compound & space group & system & lab value & functional & result \\
\hline
SrPbCuO3(100) surface & Imm2 & 3.5 Å film & - & MACE-MPA-0 (machine-learned potential) & surface energy σ 0.3 J/m2 \\
Pb3ZrTi2O9 & Cmm2 & - & - & PBEsol & calculated largest energy gap near the Fermi level 2.042 eV; calculated HOMO-LUMO energy gap ΔE_HL 2.042 eV \\
GaAl2As3 & P3m1 & neutral As-on-Ga antisite, 24-atom cell & - & PBEsol0 & calculated largest energy gap near the Fermi level 1.014 eV; calculated HOMO-LUMO energy gap ΔE_HL 1.014 eV \\
D023 ZrAl3 & I4/mmm & (100) surface, 8.0 Å film & - & EAM (force field) & surface energy σ 1.0 J/m2 \\
Ta2W2CN3 & Imm2 & - & - & PBEsol & DOS near E_F (about ±0.2 eV) 0.260 states/eV per atom \\
Nowotny–Juza LiMgAs(110) surface & - & 8.8 Å film & - & HSE06@PBE & calculated minimum direct band gap 2.164 eV \\
TiVSi2(100) surface & Immm & 5.1 Å film & - & PBEsol & work function φ 4.2 eV \\
ScZn12 & C2/m & - & - & r²SCAN & DOS near E_F (about ±0.4 eV) 0.218 states/eV per atom \\
B2 potassium chloride(110) surface & - & 10.8 Å film & bulk KCl (Fm-3m): band gap = 8.7 eV (single crystal, direct) & HSE06@PBE & calculated minimum direct band gap 5.450 eV \\
orthorhombic-I HfO2 & Pbca & (001) surface, 15.1 Å film & bulk HfO2 (phase not stated): band gap = 5.8 eV (approximate value) & PBEsol & calculated energy gap 3.4 eV \\
Ti2WSi3Ge3 & C2 & - & - & PET-OMAD-S (machine-learned potential) & bulk modulus B_0 151 GPa \\
K3Au3Sb2 & R-3m & Mg_Au, 1 in 12 & - & PET-OMat-S (machine-learned potential) & ΔE_sub 0.0 eV \\
Al5InSb6 & P31m & - & - & PBE+D4 & calculated energy gap 0.9 eV \\
ordered Ge0.5SiSn0.5C & P3m1 & Al_Ge, 1 in 4 & - & PBE & DOS near E_F (about ±0.4 eV) 0.141 states/eV per atom \\
CaF2-type platinum dialuminide(111) surface & - & 6.8 Å film & bulk PtAl2 (Fm-3m): band gap = 0 eV (a metal, no gap) & PBEsol+SOC & calculated energy gap 0.0 eV \\
marcasite-type RuAs2 & Pnnm & - & a = 5.41, b = 6.17 Å (on the paper's own axes), density = 8.25 g/cm³ (marcasite, from X-ray cell) & PBEsol & unit-cell edge length a 5.433 Å; unit-cell edge length b 6.171 Å; lattice parameter c 2.966 Å; ρ_calc 8.381 g/cm^3; mean nearest-neighbour distance 2.434 Å; minimum distance between any two atoms 2.434 Å \\